DFT results

Calculations on Rb2TlInH4 (Pmc21) with HSE06 yield a mean atomic volume of 24.4 Å³ per atom. With AFQMC on cohesion (with the RPA's size correction), we obtain for MgBe2As2 (P-3m1) an auxiliary-field QMC cohesive energy E_coh of 3.36 eV per atom and a relative correlation contribution to the cohesive energy of 40 %. With PBE, we obtain for Sc5B4N3 (P-3m1) a mass per unit volume of 3.99 g/cm^3, a ΔE vs. competing phases of 14 meV atom⁻¹, an E_coh of 6.48 eV per atom and a total DOS at the Fermi energy of 0.19 per eV per atom. Calculations on Cr2O3 (R-3c) with HSE06 yield an E_form of -2.35 eV per atom. Experiment gives it a formation enthalpy of -1134.7 kJ/mol (corundum, 298 K). Calculations on GeH2Br2 (P21) with rev-vdW-DF2 yield a calculated band gap E_g of 3.31 eV. Calculations on ScWO4 (C2/m) with r²SCAN yield a net magnetic moment μ of 0.00 Bohr magnetons per atom. Calculations on NaNi2O4 (R-3m) with r²SCAN+U yield a net magnetic moment μ of 0.00 Bohr magnetons per atom. With r²SCAN, we obtain for Cs3YF6 (P21/c) a mean atomic volume of 23.8 Å³ per atom. As measured, Cs3YF6 (I4/mmm) has a volume of 23.21 Å³/atom (diffraction). Calculations on Rb2NaGaAs2 (Ibam) with r²SCAN (remark: without LO-TO splitting) yield a highest Γ-point phonon frequency of 220 cm^-1. With DD-r²SCANH with spin-orbit coupling, we obtain for YBi3O6 (R-3) a calculated band gap E_g of 3.78 eV. With r²SCAN+rVV10, we obtain for Au2Sc3F15 (P-1) an E_form of -3.00 eV per atom. Calculations on Y5Ni2Sb (I4/mcm) with r²SCAN yield an E_form of -0.56 eV per atom. With r²SCAN+rVV10, we obtain for AgBi3Te4Br2 (C2/m) a net magnetic moment μ of 0.00 Bohr magnetons per atom. With PBEsol, we obtain for Cu3GeO5 (Pmm2) a mass per unit volume of 5.82 g/cm^3 and a total DOS at the Fermi energy of 0.25 per eV per atom. Calculations on NbMnAs (P-62m) with PBE yield a maximum local magnetic moment of 2.21 Bohr magnetons and an absolute value of the spin polarization at E_F of 6 %. Calculations on Ti2CdC MAX phase with r²SCAN yield a mass per unit volume of 6.13 g/cm^3, an E_coh of 5.14 eV per atom and a total DOS at the Fermi energy of 0.46 per eV per atom.